Calculated properties

- IrLa (space group P6_3/mmc): optB86b-vdW formation energy -0.70 eV/atom
- Rb4Hf3S14 (space group C2/c): AMSET (on r2SCAN's bands) electron mobility in the photodiode 2.4 cm2/V·s, photodiode hole mobility μh 3.8 cm2/V·s
- La5Si3N9 (space group Cmce): r2SCAN meta-GGA incompressibility 144 GPa
- ScMoO4 (space group P2/c): r2SCAN meta-GGA formation energy -2.81 eV/atom
- Ca2P2Se6 (space group P21/c): r2SCAN+rVV10 incompressibility 37 GPa
- Mn2VO5 (space group C2/m), temperature: 300: HSE06 hybrid DFT (remark: without scattering by spins) κL along the highest-κL direction (BTE, HSE06, 300 K) 2.69 W/m·K, HSE06-BTE average κ_lat at 300 K with no isotope scattering 2.21 W/m·K, lattice thermal conductivity κa at 300 K (Boltzmann transport, HSE06 hybrid functional) 2.36 W/m·K, BTE-calculated LTC along the b axis at 300 K using HSE06 2.53 W/m·K, lattice thermal conductivity along the c axis at 300 K (BTE, HSE06) 1.40 W/m·K
- Hg2Yb (space group P6/mmm): r2SCAN meta-GGA formation energy -0.52 eV/atom
- VMnLiO4 (space group Cmcm): Boltzmann equation in r2SCAN+U (remark: without scattering by spins) r2SCAN+U Boltzmann-transport phonon thermal conductivity anisotropy factor (highest/lowest direction) at T = 300 K 1.25, r2SCAN+U BTE phonon thermal conductivity κph in the direction of poorest heat conduction at 300 K 5.57 W/m·K, average lattice thermal conductivity at 300 K from the Boltzmann transport equation with r2SCAN+U 6.21 W/m·K, average κ_lat (r2SCAN+U, 300 K, grain size 50 nm) 4.0 W/m·K
- MoW6 (41-50) (space group R-3): r2SCAN meta-GGA workfunction 4.34 eV
- Sr2HfO4 (space group P42/ncm): r2SCAN meta-GGA magnetic moment per atom 0.00 Bohr magnetons per atom
- RuSc3B7 (space group Cmcm): isotropic Eliashberg theory in r2SCAN superconducting Tc within the isotropic approximation to Eliashberg theory 0.0 K
- Sb2Te3 (space group Pnma): HSE06+D3 volume 30.5 Å³/atom [expt.: Sb2Te3 (R-3m): volume = 31.24 Å³/atom (diffraction)]